At the r2SCAN meta-GGA level, rhombohedral Ac<sub>3</sub>TlO<sub>6</sub> (R-3) shows a ΔE<sub>f</sub> of -2.9 eV per atom.
According to r²SCAN+rVV10, InGaTe2 (R3m) has a ΔE<sub>f</sub> of -0.4 eV per atom.
Measurements on TiSrO3 (Pm-3m) find a formation enthalpy of -1671 kJ/mol, or -3.463 eV/atom (298 K, Kubaschewski's thermochemical tables). At the r2SCAN meta-GGA level, orthorhombic TiSrO<sub>3</sub> (Ima2) shows a ΔE<sub>f</sub> of -3.5 eV per atom.
At the r²SCAN+U level, Ni16CoSi7O32 (Cm) shows a ΔE<sub>f</sub> of -1.9 eV per atom.
At the r2SCAN meta-GGA level, Ca2Mg7As3P3 (P31m) shows a ΔE<sub>f</sub> of -1.0 eV per atom.
According to r2SCAN meta-GGA, Mn3Fe7B10 (Pccn) has a ΔE<sub>f</sub> of -0.2 eV per atom.
At the PBE0 level, monoclinic WZnSr<sub>2</sub>O<sub>6</sub> shows a ΔE<sub>f</sub> of -2.5 eV per atom.
According to DFT (PBEsol), Be3Ga2Si6O18 (P6/mcc) has a ΔE<sub>f</sub> of -2.7 eV per atom.
According to r2SCAN meta-GGA, Zr5Ge3 (I4/mcm) has a ΔE<sub>f</sub> of -0.8 eV per atom.
According to r2SCAN meta-GGA, orthorhombic ReCs<sub>20</sub>As<sub>3</sub>S<sub>16</sub>F<sub>8</sub> (Amm2) has a ΔE<sub>f</sub> of -1.6 eV per atom.
At the r2SCAN meta-GGA level, orthorhombic Au<sub>4</sub>MgBa<sub>3</sub> (Cmcm) shows a ΔE<sub>f</sub> of -0.7 eV per atom.
At the r2SCAN meta-GGA level, hexagonal AlTi<sub>3</sub>B<sub>4</sub> (P6<sub>3</sub>/mmc) shows a ΔE<sub>f</sub> of -0.9 eV per atom.
At the r2SCAN meta-GGA level, ScZr5N6 (C2/m) shows a ΔE<sub>f</sub> of -2.0 eV per atom.
At the r2SCAN meta-GGA level, cubic CuKGe (P2<sub>1</sub>3) shows a ΔE<sub>f</sub> of 0.0 eV per atom.
At the r²SCAN+rVV10 level, tetragonal Al<sub>2</sub>MgTe<sub>4</sub> (I-4) shows a ΔE<sub>f</sub> of -0.7 eV per atom.
At the r²SCAN+rVV10 level, rhombohedral PbCaS<sub>2</sub> (R-3m) shows a ΔE<sub>f</sub> of -1.6 eV per atom.
At the DFT-LDA level, MoTe (P63/m) shows a ΔE<sub>f</sub> of -0.2 eV per atom.
At the HSE06 hybrid DFT level, tetragonal GaLiO<sub>2</sub> (I-42d) shows a ΔE<sub>f</sub> of -2.1 eV per atom.
According to r2SCAN meta-GGA, trigonal Pt<sub>6</sub>Ir<sub>2</sub>Mo (P-31m) has a ΔE<sub>f</sub> of -0.1 eV per atom.
According to r²SCAN+rVV10, tetragonal Ga<sub>2</sub>KGe (P4/nmm) has a ΔE<sub>f</sub> of -0.2 eV per atom.
According to r2SCAN meta-GGA, hexagonal Cu<sub>5</sub>Si (P-62m) has a ΔE<sub>f</sub> of -0.1 eV per atom.
According to r2SCAN meta-GGA, orthorhombic ScRbF<sub>4</sub> (Ima2) has a ΔE<sub>f</sub> of -3.9 eV per atom.
At the r²SCAN+rVV10 level, rhombohedral MgCaS<sub>2</sub> (R-3m) shows a ΔE<sub>f</sub> of -2.1 eV per atom.
According to r²SCANh, triclinic Lu<sub>7</sub>GeNb<sub>7</sub>WO<sub>32</sub> (P1) has a ΔE<sub>f</sub> of -3.2 eV per atom.